DFT results

With PET-MAD-S 1.6+D3(BJ) (machine-learned potential), we obtain for Ba3Sc2Bi4 [C2/m, No. 12] a lowest ω_opt(Γ) (< 0 if imaginary) of 46.05 cm-1.
Calculations on PrCoC2 [Cc] with PBEsol+DMFT yield a maximum long-time d-shell magnetic moment in the paramagnetic phase of 0.108 μB, a highest instantaneous on-site magnetic moment of the d electrons of 1.415 μB and a QP mass enhancement of 1.218.
With HSE, we obtain for Ba4Hf3Se10 [I4/mmm, No. 139] an electron band mass of 0.24 m₀.
With DFT-LDA, we obtain for stannite Cu2ZnGeSe4 [I-42m] (at 1 GPa) a volume of 20.7 Å³ per atom. Experimentally, Cu2ZnGeSe4 (I-42m) at ambient pressure has a volume of 21.73 Å³/atom (diffraction).
Calculations on SnGeTe2 [R-3m] with DFT-LDA yield a formation energy per atom of -0.19 eV/atom.
Calculations on TiTaIrNi5 [Pmm2, No. 25] (-1.5% biaxial strain in the (010) plane, other dimensions held) with GGA-PBEsol (remark: doubtful: the average over energy may be far from the value at the Fermi level itself, and can even change the other way) yield a DOS near E_F (about ±0.2 eV) of 0.346 states/eV per atom.
With GGA-PBEsol, we obtain for WInO4 [P-3m1, No. 164] an electron band mass of 2.08 m₀.
Calculations on Y2Zn2Tl [P4/mbm, No. 127] with vdW-DF-cx (remark: doubtful: it includes the strain energy of another functional's geometry) yield a formation energy per atom of -0.44 eV/atom.
With revTPSS, we obtain for Bi2RuAlO6 [R-3, No. 148] (+1.5% biaxial strain in the (0001) plane, other dimensions held) a DOS near E_F (about ±0.2 eV) of 0.434 states/eV per atom, a spin polarization P close to the Fermi level of -96.99 % and a largest atomic spin magnetic moment of 0.731 μB.
With GGA-PBEsol, we obtain for CuNbO3 [P21/c, No. 14] (+1.6% biaxial strain in the (100) plane, other dimensions held) a median ħω of optical transitions of 3.091 eV, an E(ε) − E(0) of 6.204 meV per atom and an average in-plane normal stress (+ tensile, − compressive) of 5.903 GPa.
Calculations on AlGeP [P3m1, No. 156] with DFT-LDA yield an electron band mass of 0.34 m₀.
Calculations on VAu6Ni [P4/mmm, No. 123] with PET-OMat-S (machine-learned potential) yield a formation energy per atom of 0.08 eV/atom.